Computed values

Calculations on antifluorite dilithium sulfide with DFT-PBE yield a relative permittivity ε_r (electronic contribution, averaged over directions) of 3.888, a static refractive index n(0) averaged over directions of 1.972 and a birefringence (n_e − n_o) of 0.000. Calculations on InAl2N3 (space group Cmc21) with DFT-PBEsol yield a relative permittivity ε_r (electronic contribution, averaged over directions) of 5.529 and a static refractive index n(0) averaged over directions of 2.351. Calculations on Sc2TiSiO7 (space group Cm) with DFT (LDA) yield a relative permittivity ε_r (electronic contribution, averaged over directions) of 4.162. Calculations on Pb3Hf2TiO9 (space group P3m1) with DFT-PBEsol yield a relative permittivity ε_r (electronic contribution, averaged over directions) of 6.577, a static refractive index n(0) averaged over directions of 2.565 and a birefringence (n_e − n_o) of -0.070. With DFT-PBEsol, we obtain for scheelite-type silver(I) perrhenate a relative permittivity ε_r (electronic contribution, averaged over directions) of 5.334 and a static refractive index n(0) averaged over directions of 2.310. Calculations on NaBiSn2O6 (space group R3) with DFT-PBEsol yield a relative permittivity ε_r (electronic contribution, averaged over directions) of 5.109, a static refractive index n(0) averaged over directions of 2.260 and a birefringence (n_e − n_o) of -0.097. With DFT-PBEsol, we obtain for InGaC3N6 (space group R3c) a relative permittivity ε_r (electronic contribution, averaged over directions) of 4.386, a static refractive index n(0) averaged over directions of 2.094 and a birefringence (n_e − n_o) of 0.685. Calculations on normal spinel magnesium aluminium oxide with DFT-PBEsol yield a relative permittivity ε_r (electronic contribution, averaged over directions) of 3.084, a static refractive index n(0) averaged over directions of 1.756 and a birefringence (n_e − n_o) of 0.000. Experiment gives it an electronic permittivity of 3 (square of refractive index) and a refractive index of 1.718 (spinel, at 589 nm, red gem spinel). With DFT-PBEsol, we obtain for TiGeO4 (space group P63mc) a relative permittivity ε_r (electronic contribution, averaged over directions) of 2.642, a static refractive index n(0) averaged over directions of 1.625 and a birefringence (n_e − n_o) of 0.003. Calculations on muriate of potash (space group Pm-3m) with DFT (LDA) yield a relative permittivity ε_r (electronic contribution, averaged over directions) of 2.840, a static refractive index n(0) averaged over directions of 1.685 and a birefringence (n_e − n_o) of 0.000. In experiments on KCl (NaCl type, Fm-3m), the electronic permittivity is 2.13. In experiments on KCl (sylvite), the refractive index is 1.49 (at 589 nm, mineral). Calculations on Lu2SO2 (space group Ima2) with DFT-PBEsol yield a relative permittivity ε_r (electronic contribution, averaged over directions) of 5.445 and a static refractive index n(0) averaged over directions of 2.333. With DFT-PBE, we obtain for Al6AsP5 (space group P31m) a relative permittivity ε_r (electronic contribution, averaged over directions) of 8.414. With DFT-PBE, we obtain for Al2GaB3N3P3 (space group P31m) (remark: doubtful) a relative permittivity ε_r (electronic contribution, averaged over directions) of 7.555. Calculations on Ga4Al2PN5 (space group C2) with DFT-r2SCAN yield a relative permittivity ε_r (electronic contribution, averaged over directions) of 6.003 and a static refractive index n(0) averaged over directions of 2.450. With DFT-r2SCAN, we obtain for CaMg2N2 (space group P-3m1) a relative permittivity ε_r (electronic contribution, averaged over directions) of 5.154, a static refractive index n(0) averaged over directions of 2.270 and a birefringence (n_e − n_o) of 0.094. Calculations on Na3LiS4 (space group P-6m2) with DFT-PBEsol (remark: doubtful) yield a relative permittivity ε_r (electronic contribution, averaged over directions) of 4.450 and a static refractive index n(0) averaged over directions of 2.109. With DFT-PBE, we obtain for AlGa3P4 (space group P-43m) a relative permittivity ε_r (electronic contribution, averaged over directions) of 9.950, a static refractive index n(0) averaged over directions of 3.154 and a birefringence (n_e − n_o) of 0.000. Calculations on lead hafnium oxide (space group P4mm) with DFT-PBE yield a relative permittivity ε_r (electronic contribution, averaged over directions) of 5.968, a static refractive index n(0) averaged over directions of 2.443 and a birefringence (n_e − n_o) of -0.075. Calculations on Mg2SnGeO6 (space group R3) with DFT-PBE yield a relative permittivity ε_r (electronic contribution, averaged over directions) of 3.966, a static refractive index n(0) averaged over directions of 1.991 and a birefringence (n_e − n_o) of 0.033. Calculations on alpha-gallia (space group R-3c) with DFT-PBEsol yield a relative permittivity ε_r (electronic contribution, averaged over directions) of 4.376, a static refractive index n(0) averaged over directions of 2.092 and a birefringence (n_e − n_o) of -0.030. As measured, it has an electronic permittivity of 3.69 (α, corundum). As measured, Ga2O3 (R-3c) has a refractive index of 2.01 (film, 269 nm, at 633 nm, spectroscopic ellipsometry). With DFT-PBEsol, we obtain for otavite (CdCO3) (space group R-3c) a relative permittivity ε_r (electronic contribution, averaged over directions) of 3.387. Calculations on RbNaLi2O2 (space group Pmn21) with DFT-PBEsol yield a relative permittivity ε_r (electronic contribution, averaged over directions) of 3.129 and a static refractive index n(0) averaged over directions of 1.769. With DFT-PBEsol, we obtain for calcium difluoride (space group Fm-3m) a relative permittivity ε_r (electronic contribution, averaged over directions) of 2.313, a static refractive index n(0) averaged over directions of 1.521 and a birefringence (n_e − n_o) of 0.000. When it is measured, the electronic permittivity is 2.05 (fluorite, 300 K, FT-IR reflectivity and transmittance with Lorentz fit) and the refractive index is 1.434 (at 589 nm). When CaF2 (Fm-3m) is measured, the size of the birefringence is 0.0025 (evaporated film, from columnar microstructure, optic axis normal to film). Calculations on AlIn2GaO6 (space group R3) with DFT-PBEsol yield a relative permittivity ε_r (electronic contribution, averaged over directions) of 4.445, a static refractive index n(0) averaged over directions of 2.108 and a birefringence (n_e − n_o) of -0.062.